First-principles data

Within DFT-PBEsol, trigonal BaCd2P2 (P-3m1, no. 164) (remark: without LO-TO splitting) is found to have a top optical phonon of 258 cm-1. As measured, BaCd2P2 (P-3m1) has a highest zone-centre phonon of 262 cm⁻¹ (powder, Raman).

Within PET-OMAD-S (machine-learned potential), Ga3In3P2Sb4 (Cm) (remark: without LO-TO splitting) is found to have a top optical phonon of 304 cm-1.

Within SevenNet-0 (machine-learned potential), monoclinic Cu3OPSe3 (Cm, no. 8) (remark: without LO-TO splitting) is found to have a top optical phonon of 790 cm-1.

Within PET-OMat-S (machine-learned potential), Y2Co2In (P4/mbm) (remark: without LO-TO splitting) is found to have a top optical phonon of 242 cm-1.

Within PET-MAD-S 1.6 (machine-learned potential), trigonal GeNScTi (P-3m1, no. 164) (remark: without LO-TO splitting) is found to have a top optical phonon of 545 cm-1.

Within DFT-PBEsol, hexagonal Br2IK (P63/mmc, no. 194) (remark: without LO-TO splitting) is found to have a top optical phonon of 209 cm-1.

Within PET-OMat-S (machine-learned potential), tetragonal Al4Co2CuRu (I4/mmm, no. 139) (remark: without LO-TO splitting) is found to have a top optical phonon of 374 cm-1.

tetragonal FeMgSc2 (P4/mmm, no. 123) (biaxially strained by -2% in the (001) plane) was studied in HSE12 (remark: without LO-TO splitting), where its top optical phonon equals 298 cm-1.

Within MACE-MPA-0 (machine-learned potential), tetragonal Fe2P2U (P4/nmm, no. 129) (remark: without LO-TO splitting) is found to have a top optical phonon of 363 cm-1.

Co5Zn3 (Cmmm) was studied in MACE-MPA-0 (machine-learned potential) (remark: without LO-TO splitting), where its top optical phonon equals 258 cm-1.

Within DFT-PBEsol, trigonal AlCoRh (P3m1, no. 156) (remark: without LO-TO splitting) is found to have a top optical phonon of 381 cm-1.

Within DFT (LDA), tetragonal CuOSc3 (P4/mbm, no. 127) (remark: without LO-TO splitting) is found to have a top optical phonon of 499 cm-1.

monoclinic C8H8Br4 (P21/c, no. 14) (under 0.5 GPa) was studied in rVV10 (remark: without LO-TO splitting), where its top optical phonon equals 3033 cm-1.

tetragonal BaMg2Ni3 (P4/mmm, no. 123) was studied in DFT-HSE06 (remark: without LO-TO splitting), where its top optical phonon equals 302 cm-1.

tetragonal NbSi2TaY2 (P-4m2, no. 115) was studied in DFT-HSE06 (remark: without LO-TO splitting), where its top optical phonon equals 320 cm-1.

orthorhombic Ir2La2LiMgSi4 (C222, no. 21) was studied in PET-OMat-S (machine-learned potential) (remark: without LO-TO splitting), where its top optical phonon equals 459 cm-1.

Within PET-OMat-S (machine-learned potential), tetragonal P4SiSnZn2 (I-4, no. 82) (remark: without LO-TO splitting) is found to have a top optical phonon of 443 cm-1.

cubic Cs2I6KV (Fm-3m, no. 225) was studied in MACE-MPA-0 (machine-learned potential) (remark: without LO-TO splitting), where its top optical phonon equals 182 cm-1.

CsCdAs3O6 (R3) was studied in DFT-PBEsol (remark: without LO-TO splitting), where its top optical phonon equals 811 cm-1.

monoclinic BiLuO4 (P2/c, no. 13) was studied in SevenNet-l3i5 (machine-learned potential) (remark: doubtful; without LO-TO splitting), where its top optical phonon equals 607 cm-1.

orthorhombic Fe5Ni6Pt (Immm, no. 71) was studied in EAM (force field) (remark: without LO-TO splitting), where its top optical phonon equals 301 cm-1.

Within MACE-MPA-0 (machine-learned potential), tetragonal As2AuCuO2Se2 (P-4m2, no. 115) (remark: without LO-TO splitting) is found to have a top optical phonon of 344 cm-1.

Within HSE06+D3, rhombohedral CH6BF4N3 (R3m, no. 160) (under 2 GPa) (remark: without LO-TO splitting) is found to have a top optical phonon of 3683 cm-1.

tetragonal CoCu2Ga2PtZr2 (P-4m2, no. 115) was studied in DFT-PBEsol (remark: without LO-TO splitting), where its top optical phonon equals 238 cm-1.

Within DFT-PBEsol, tetragonal KLiTe2Zn (I-4m2, no. 119) (remark: without LO-TO splitting) is found to have a top optical phonon of 344 cm-1.

Within MACE-MPA-0+D3(BJ) (machine-learned potential), monoclinic Al2AsIn3Sb4 (C2, no. 5) (remark: without LO-TO splitting) is found to have a top optical phonon of 329 cm-1.

Within EAM (force field), orthorhombic AlCu3Ta (Cmcm, no. 63) (remark: doubtful: it relaxed to a cell whose proportions differ from the given one's by over 8%; without LO-TO splitting) is found to have a top optical phonon of 271 cm-1.

Within CHGNet 0.3.0 (machine-learned potential), rhombohedral Cu2MnO6S (R3, no. 146) (remark: without LO-TO splitting) is found to have a top optical phonon of 681 cm-1.

Within DFT-PBEsol, Pt2Ga2Sn (P-3m1) (remark: without LO-TO splitting) is found to have a top optical phonon of 213 cm-1.

tetragonal AgCo2Ru2 (I4mm, no. 107) was studied in DFT-r2SCAN (remark: doubtful; without LO-TO splitting), where its top optical phonon equals 255 cm-1.

tetragonal As3GeHf2 (P-4m2, no. 115) was studied in PET-MAD-S 1.6 (machine-learned potential) (remark: without LO-TO splitting), where its top optical phonon equals 179 cm-1.

trigonal CoPd3Sn4 (P-3m1, no. 164) was studied in MACE-MPA-0 (machine-learned potential) (remark: without LO-TO splitting), where its top optical phonon equals 197 cm-1.